Simulation summary

DFT (PBEsol) predicts that ordered In0.125Ga0.875 (I4/mmm) has a mean atomic volume of 19 Å³ per atom. MACE-MPA-0 (machine-learned potential) predicts that Y3Pt2Ni (P21/m) has a mean atomic volume of 22 Å³ per atom. DFT (PBEsol) gives InGa4P3As2 (Imm2) a mean atomic volume of 22 Å³ per atom. r2SCAN+D3(BJ) predicts that ordered SbSe0.5S1.5 (Cm) has a mean atomic volume of 25 Å³ per atom. r2SCAN meta-GGA predicts that lanarkite (Pb2SO5) has a mean atomic volume of 16 Å³ per atom. Experiment gives it a volume of 15.61 Å³/atom (diffraction). r2SCAN meta-GGA gives Al2BAs3 (I-4m2) a mean atomic volume of 20 Å³ per atom. PBEsol+D3 gives Hg2SiGeO6 (R-3) a mean atomic volume of 10 Å³ per atom. SevenNet-l3i5 (machine-learned potential) gives Li6Be3Si2Ge (Imm2) a mean atomic volume of 12 Å³ per atom. PET-OMAD-S (machine-learned potential) gives TaV3Pt12 (Fmm2) a mean atomic volume of 15 Å³ per atom. PET-OMAD-S (machine-learned potential) predicts that BeZn2SeTe2 (P3m1) has a mean atomic volume of 24 Å³ per atom. HSE06 hybrid DFT predicts that SrMg5Te2Se4 (C2) has a mean atomic volume of 24 Å³ per atom. MACE-MPA-0 (machine-learned potential) predicts that BaTiP2 (P4/nmm) has a mean atomic volume of 25 Å³ per atom. r2SCAN meta-GGA gives Al3Ga3P5As (P1) a mean atomic volume of 21 Å³ per atom. HSE06 hybrid DFT predicts that Sr2AuN (R3m) has a mean atomic volume of 25 Å³ per atom. In the lab, Sr2AuN (Cmcm) shows a volume of 23.61 Å³/atom (diffraction). r2SCAN meta-GGA gives Zr2Ni4GaSb (C2/m) a mean atomic volume of 15 Å³ per atom. SevenNet-0 (machine-learned potential) predicts that MgCr5Se8 (F-43m) has a mean atomic volume of 22 Å³ per atom. MACE-MPA-0 (machine-learned potential) predicts that Ag6AsPS6 (R3) (remark: doubtful: it relaxed to a cell whose proportions differ from the given one's by over 8%) has a mean atomic volume of 22 Å³ per atom. PET-OMat-S (machine-learned potential) predicts that LuCuPbSe3 (Cmcm) has a mean atomic volume of 24 Å³ per atom. SevenNet-l3i5 (machine-learned potential) predicts that Cr5MnRh6 (Cmmm) (remark: not the ground state) has a mean atomic volume of 13 Å³ per atom. DFT (PBEsol) predicts that NbWMo3 (I4mm) has a mean atomic volume of 16 Å³ per atom. DFT (PBEsol) predicts that ytterbium niobate (I41/amd) has a mean atomic volume of 14 Å³ per atom. DFT (PBEsol) predicts that Nb4Ru5Ir (P-1) has a mean atomic volume of 15 Å³ per atom. MACE-MPA-0 (machine-learned potential) gives Sr4MoWO8 (Cmmm) a mean atomic volume of 15 Å³ per atom. DFT (PBEsol) predicts that SrCuMnTe3 (P21/m) has a mean atomic volume of 26 Å³ per atom. DFT (PBEsol) gives zinc metasilicate (R3m) a mean atomic volume of 9 Å³ per atom. In the lab, ZnSiO3 (C2/c) shows a volume of 11.05 Å³/atom (diffraction). PET-OMat-S+D3(BJ) (machine-learned potential) gives As3PSe6 (Cm) a mean atomic volume of 23 Å³ per atom. r2SCAN meta-GGA gives ZnCdHgO3 (C2/m) a mean atomic volume of 13 Å³ per atom. r2SCAN meta-GGA gives HfNbPt2Ge2 (Pmn21) a mean atomic volume of 16 Å³ per atom. r2SCAN meta-GGA gives α-PbO2-type SnO2 (Pbcn) a mean atomic volume of 12 Å³ per atom. Experiment gives SnO2 (P42/mnm) a volume of 11.92 Å³/atom (diffraction). r2SCAN meta-GGA gives Y6Rh2AlIn5Ge4 (Amm2) a mean atomic volume of 22 Å³ per atom. PET-MAD-S 1.6 (machine-learned potential) predicts that Al3Ga3NP3As2 (Pm) has a mean atomic volume of 19 Å³ per atom. r2SCAN meta-GGA gives Al2Te5 (I4/m) a mean atomic volume of 33 Å³ per atom.